Simulation summary

1. Cd6Sb3As [R-3m]: LAK D(E) averaged from about 0.2 eV below to about 0.2 eV above EF 0.260 states/eV per atom
2. 4H-CdI₂: DFT-LDA volume per atom 34 Å³/atom; vs measured: CdI2 (P3m1): volume 35.47 Å³/atom (diffraction)
3. GeSi11 [Pmm2], +3% uniaxial strain along [010], other dimensions held: HSE06 hybrid DFT calculated E_gap 1.0 eV
4. MoWS₄ [P6̄m2], +1% biaxial strain in the (0001) plane, other dimensions held: LDA (VWN) calculated E_gap 0.7 eV; vs measured: unstrained MoWS4 (alloy, P63/mmc): band gap 1.4 eV (photoluminescence at ambient conditions)
5. HfZrSe₄ [I4̄m2], +1.5% uniaxial strain along [001]: GGA-PBE (remark: doubtful: the gap is so narrow that the bands may be crossed or inverted) calculated minimum direct band gap 0.500 eV
6. YIn₂GaN₄ [Pmm2]: PET-OMat-S (machine-learned potential) softest optical mode frequency at q = 0 (negative if unstable) -189.0 cm-1
7. In2Ga2SSe3 [P3m1], -1% uniaxial strain along [11-20]: GGA-PBEsol (remark: doubtful: it includes the strain energy of another functional's geometry) strain energy -0.107 meV/atom
8. B1 AgCl, +3% uniaxial strain along [001]: r2SCAN+D4 softest optical mode frequency at q = 0 (negative if unstable) 84.03 cm-1, direction-averaged optical dielectric constant 4.537; vs measured: unstrained AgCl (Fm-3m): electronic permittivity 4 (square of refractive index)
9. Pb₂SSe [P4/mmm]: DFT-LDA compression modulus 61 GPa
10. TiGeSi₂O₈ [Immm]: rSCAN volume per atom 9 Å³/atom
11. Zn2SeTe [P3m1]: GGA-PBE volume per atom 26 Å³/atom
12. MnZnO₂ [P3m1], +3% biaxial strain in the (0001) plane, other dimensions held: SevenNet-l3i5 (machine-learned potential) strain energy 14.93 meV/atom, mean biaxial stress (tension positive) 5.838 GPa